DFT (r2SCAN) gives Co3Si5 (space group C2/m) a ΔH_f of -0.41 eV atom⁻¹.
r2SCAN+U gives NiO (space group P63/mmc) a ΔH_f of -1.21 eV atom⁻¹. Measurements on NiO (Fm-3m) find a formation enthalpy of -239.7 kJ/mol (298 K, Kubaschewski thermochemical tables).
DFT (r2SCAN) predicts that PtGaAlO5 (space group Cc, no. 9) has a ΔH_f of -1.85 eV atom⁻¹.
DFT (PBEsol) gives In7Ge3 (space group P-3m1, no. 164) a ΔH_f of 0.05 eV atom⁻¹.
r2SCAN+U+rVV10 predicts that MnSnVO6 (space group P-31c) has a ΔH_f of -1.86 eV atom⁻¹.
DFT (r2SCAN) predicts that InTi4N5 (space group P-3m1) has a ΔH_f of -1.55 eV atom⁻¹.
DFT (r2SCAN) gives PtGa2Sn2 (space group C2/c, no. 15) (treated as non-magnetic) a ΔH_f of -0.27 eV atom⁻¹.
r2SCAN+rVV10 predicts that RhZrTe4 (space group Pmn2_1, no. 31) has a ΔH_f of -0.74 eV atom⁻¹.
r2SCAN+rVV10 predicts that Au2MoO4(CO2) (space group I-4c2, no. 120) has a ΔH_f of -1.08 eV atom⁻¹.
DFT (r2SCAN) gives TaRhCu (space group Cmcm, no. 63) a ΔH_f of -0.38 eV atom⁻¹.
DFT (r2SCAN) predicts that V4TcO8 (space group R3m, no. 160) has a ΔH_f of -2.30 eV atom⁻¹.
DFT (r2SCAN) gives InTa3N6 (space group C2/m, no. 12) a ΔH_f of -0.97 eV atom⁻¹.
r2SCAN+rVV10 gives GaMoSbSe5 (space group P-3, no. 147) a ΔH_f of -0.54 eV atom⁻¹.
r2SCAN+rVV10 gives PdGeAs2 (space group P2_1/c, no. 14) a ΔH_f of -0.23 eV atom⁻¹.
DFT (r2SCAN) predicts that SrMgIn2O5 (space group Pnnm, no. 58) has a ΔH_f of -2.35 eV atom⁻¹.
r2SCAN+rVV10 gives GaC3N5 (space group Pm) a ΔH_f of -0.09 eV atom⁻¹.
r2SCAN+rVV10 gives CsCuS (space group Cmcm, no. 63) a ΔH_f of -0.89 eV atom⁻¹.
r2SCAN+rVV10 predicts that Bi3O2S2Cl (space group I4mm, no. 107) has a ΔH_f of -1.06 eV atom⁻¹.
r2SCAN+U predicts that ordered Cu2Ge0.25Si0.75O4 (space group C222, no. 21) has a ΔH_f of -1.63 eV atom⁻¹.
r2SCAN+rVV10 predicts that SnNbSe4 (space group P312, no. 149) has a ΔH_f of -0.71 eV atom⁻¹.
DFT (r2SCAN) gives Au2TiSi (space group P2_1/m, no. 11) a ΔH_f of -0.36 eV atom⁻¹.
DFT (r2SCAN) gives V2PdAu2 (space group C2/m, no. 12) a ΔH_f of -0.18 eV atom⁻¹.
hybrid DFT (HSE06) predicts that AlVO3 (space group R32, no. 155) has a ΔH_f of -2.93 eV atom⁻¹.
DFT (r2SCAN) gives Ba2AgAu6 (space group C2, no. 5) a ΔH_f of -0.56 eV atom⁻¹.